Compound & Space group & Case & measured & Theory & Result \\
\hline
rock-salt CsF & Fm-3m & +2.25% biaxial strain in the (001) plane & unstrained CsF (Fm-3m): volume 27.11 Å³/atom (diffraction) & vdW-DF2 & mean atomic volume 29 A^3/atom \\
W3Zn2CdIn6 & Fmmm & - & - & vdW-DF3-opt2 & calculated E_gap 0.0 eV \\
Nb3Au2 & I4/mmm, no. 139 & - & - & optB88-vdW & average DOS within approximately ±0.2 eV of the Fermi level 0.714 states/eV per atom \\
Hf5ZrO6 & P-6, no. 174 & - & - & DFT (PBEsol) & bulk modulus B 224 GPa \\